Computed values

tetragonal ZrTi$_2$Ru (No. 123); PET-OMat-S (machine-learned potential); elastic constant C44 57.82 GPa; Poisson's ratio (Hill average) 0.305; longitudinal speed of sound in a polycrystal 5.497 km/s; transverse speed of sound in a polycrystal 2.913 km/s; elastic Debye temperature 374.9 K
tetragonal KLiMgSe$_2$ (No. 119); DFT-r2SCAN (remark: doubtful: two programs disagree under PBEsol); mean lattice thermal conductivity at 300 K 1.625 W/(m K); lattice thermal conductivity across the c axis at 300 K 2.090 W/(m K); mean lattice thermal conductivity at 300 K with a single isotope of each element 1.673 W/(m K)
rhombohedral Sb$_2$Se$_3$ (antimony triselenide) (No. 167); DFT-r2SCAN; lowest optical phonon at the zone centre (negative if imaginary) 11.41 cm⁻¹
Hf2S (P63/mmc), +2.4% biaxial strain in the (10-10) plane, other dimensions held; DFT-HSE06 (remark: without LO-TO splitting); highest zone-center phonon 293 cm⁻¹
rhombohedral NaLi$_2$P (No. 160); DFT-r2SCAN; calculated band gap 1.0 eV
rutile chromium dioxide (No. 136); DFT-HSE06 (remark: not the ground state; doubtful); calculated band gap 0.9 eV
monoclinic GeBiF$_5$ (No. 15); DFT-PBEsol (remark: without LO-TO splitting); highest zone-center phonon 493 cm⁻¹
orthorhombic Mg$_2$Cu$_2$AsP (No. 74); DFT-PBEsol; density of states within about 0.4 eV of the Fermi level 0.071 states/eV per atom; shear modulus (Hill average) 40.49 GPa; Young's modulus (Hill average) 105.8 GPa; highest zone-centre vibration of the computed cell 312.0 cm⁻¹; energy of mixing from MgCuAs and MgCuP in the P4/nmm structure 5.367 meV/atom; Poisson's ratio (Hill average) 0.306
orthorhombic KNa$_2$P (No. 59), under biaxial strain of +0.75% in the (001) plane; DFT-r2SCAN; volume 28 Å³ per atom
orthorhombic TiTa$_2$B$_4$ (No. 71); DFT-HSE06; formation energy -1.0 eV per atom
tetragonal InBi (indium bismuthide) (No. 129); DFT (LDA) (remark: without LO-TO splitting); highest zone-center phonon 121 cm⁻¹
orthorhombic Sr$_2$Ni$_4$Si$_3$Ge (No. 38); MACE-MPA-0 (machine-learned potential); shear modulus (Hill average) 42.88 GPa; Young's modulus (Hill average) 104.7 GPa; highest zone-centre vibration of the computed cell 296.9 cm⁻¹; energy of mixing from SrNi2Si2 and SrNi2Ge2 in the I4/mmm structure -5.023 meV/atom; Poisson's ratio (Hill average) 0.220; longitudinal speed of sound in a polycrystal 4.676 km/s
rhombohedral CdZn$_3$Se$_4$ (No. 160), at p = 3 GPa; DFT-HSE06; calculated band gap 2.0 eV; vs lab value: CdZn3Se4 (alloy, F-43m): band gap 2.46 eV (film, 15 K, photoluminescence)
rhombohedral V$_3$InO$_6$ (No. 146); SOGGA; magnetic moment 0.6 μB per atom
rhombohedral K$_4$CdAsP (No. 160); DFT (LDA); electron effective mass 0.24 electron masses
cubic Au$_7$Si (No. 225); WC; volume 17 Å³ per atom